Simulation summary

Within rev-vdW-DF2, Pb5C4Ge (R3m) is found to have a cell volume per atom of 20.8 Å^3/atom.
tetragonal O4 Si1 Sn1 (I4_1md, tetragonal) (-0.5% uniaxial deformation along [001]) was studied in DFT-PBE, where its ⟨ε⊥⟩ equals 0.196 %.
CoNi2TeO6 (R3) was studied in AM05+U, where its magnetic moment equals 0.30 μ_B/atom.
VF2 (P42/mnm) (+1% biaxial strain in the (001) plane, other dimensions held) was studied in DFT-PBEsol (remark: doubtful), where its lowest zone-centre optic mode frequency (negative when imaginary) equals 59.30 cm⁻¹.
hexagonal Al1 Ga1 In2 S6 (P-6m2, hexagonal) was studied in PW91, where its calculated bandgap energy equals 0.38 eV.
Within DFT-r2SCAN, hexagonal Cl3 Co2 N3 Sc2 (P-6m2, hexagonal) (remark: not the ground state; doubtful: it includes the strain energy of another functional's geometry) is found to have an E_f of -0.81 eV per atom.
Within DFT-PBE, cubic Pt1 Si1 V1 (F-43m, cubic) is found to have a magnetic moment of 0.33 μ_B/atom.
wurtzite GaP (P63mc) was studied in PBE0@PBE, where its calculated bandgap energy equals 2.69 eV. Experiment gives GaP (P63mc) a band gap of 2.19 eV (nanostructure, film, 10 K, photoluminescence excitation).
monoclinic S1 Se2 Te1 Zn4 (Cm, monoclinic) was studied in PET-OMAD-S (machine-learned potential), where its E_f equals -0.62 eV per atom.
berlinite (AlPO4) (-3% uniaxial deformation along [11-20]) was studied in PET-OMat-S (machine-learned potential), where its cell volume per atom equals 13.4 Å^3/atom. In the lab, unstrained AlPO4 (P3121) shows a volume of 12.89 Å³/atom (diffraction).
Within DFT (LDA), trigonal Al3 Ga3 N4 Sb2 (P3m1, trigonal) (at 8 gigapascals) is found to have a cell volume per atom of 13.8 Å^3/atom.
rhombohedral Ni1 Si4 W1 (R-3m, rhombohedral) (at 2.5 gigapascals) was studied in SevenNet-l3i5 (machine-learned potential), where its cell volume per atom equals 14.5 Å^3/atom.
GeSi3C3Sn (C2) (+1.5% biaxial strain in the (001) plane) was studied in optB88-vdW, where its hole effective mass (harmonic mean over directions) equals 0.489 mₑ.
Within DFT-PBEsol, monoclinic Ge1 Si5 W3 (Cm, monoclinic) (remark: doubtful) is found to have an average DOS within approximately ±0.2 eV of the Fermi level of 0.100 states/eV per atom.
Within DFT-PBEsol, tetragonal O6 Pb2 Sn1 Ti1 (I4mm, tetragonal) (remark: without LO-TO splitting) is found to have a highest optical phonon frequency at Γ of 780 cm⁻¹.
GaAlPSb (P3m1) was studied in GW (G₀W₀@PBE), where its calculated lowest direct bandgap equals 0.762 eV.
tetragonal Fe1 Mn1 Pd2 (I-4m2, tetragonal) was studied in DFT-PBE (remark: doubtful), where its lattice parameter c equals 8.088 angstrom.
Within PBE+D3(BJ), hexagonal Hg1 N2 Sn1 (P-6m2, hexagonal) is found to have an E_f of 1.10 eV per atom.
An ultrathin sheet of Hf4 S7 Se1 was studied in HSE06@PBE, where its ionisation energy equals 6.69 eV.
Within PET-MAD-S 1.6 (machine-learned potential), rhombohedral C1 N1 Ti2 (R-3m, rhombohedral) (+1.5% uniaxial deformation along [1-100]) is found to have a cell volume per atom of 9.9 Å^3/atom.
alpha-GeTe (R3m, rhombohedral) ((11-20) biaxial strain, ε = -1%) was studied in SevenNet-0 (machine-learned potential), where its cell volume per atom equals 28.0 Å^3/atom. Experimentally, unstrained GeTe (Fm-3m) has a volume of 26.81 Å³/atom (diffraction).
Within DFT-r2SCAN, cubic CaSiO3 perovskite (Pm-3m) is found to have an E_f of -3.12 eV per atom. In the lab, CaSiO3 (β (wollastonite), P-1) shows a formation enthalpy of -378.6 kcal/mol, or -3.284 eV/atom (298 K).
Within PBE0, cubic Si7 Sn1 (P-43m, cubic) (under biaxial strain of +1% in the (001) plane, other dimensions fixed) is found to have a calculated bandgap energy of 1.53 eV.
orthorhombic Br1 Cd1 Sb1 Sn1 (Pmmn, orthorhombic) (uniaxial ε_[010] = +1.5%, ε⊥ = 0) was studied in DFT-PBEsol, where its calculated bandgap energy equals 0.00 eV.
monoclinic Hf3 S10 Zr2 (C2/m, monoclinic) (+1% uniaxial deformation along [010]) was studied in PBE+D3(BJ), where its calculated lowest direct bandgap equals 0.938 eV.
Within PET-OMat-S (machine-learned potential), tetragonal Hf1 O4 W1 (P4/mmm, tetragonal) is found to have a cell volume per atom of 10.8 Å^3/atom.
tetragonal O2 Zr1 (P4_2/nmc, tetragonal) ((100) biaxial strain, ε = -1.5%) was studied in DFT (LDA), where its me* equals 0.76 mₑ.
An ultrathin sheet of Sb2 Se1 Te2 (+3.6% in-plane biaxial strain) was studied in DFT-PBEsol, where its lowest zone-centre optic mode frequency (negative when imaginary) equals 47.96 cm⁻¹.
Within DFT-PBEsol, Ba2ZrTiO6 (Fm-3m) is found to have a cell volume per atom of 13.6 Å^3/atom.
A sheet of WSSe (+1.5% uniaxial strain along a shortest lattice vector) was studied in DFT-PBE, where its energy relative to the unstrained structure equals 2.570 meV/atom and its uniaxial stress (tension positive) equals 1.784 N/m.
Within DFT-PBEsol, orthorhombic Al2 Ga1 In2 P5 (Imm2, orthorhombic) is found to have a mass density of 3.802 g cm⁻³, an average nearest-neighbor distance of 2.396 angstrom, a cell parameter a of 3.971 angstrom, a cell parameter along the b axis of 19.84 angstrom, a lattice parameter c of 5.634 angstrom and a mean bond length between the P site and its 4 nearest neighbours of 2.436 angstrom.
tetragonal Hf1 O6 Pb2 Sn1 (P4/mmm, tetragonal) was studied in r2SCAN+rVV10, where its me* equals 0.29 mₑ.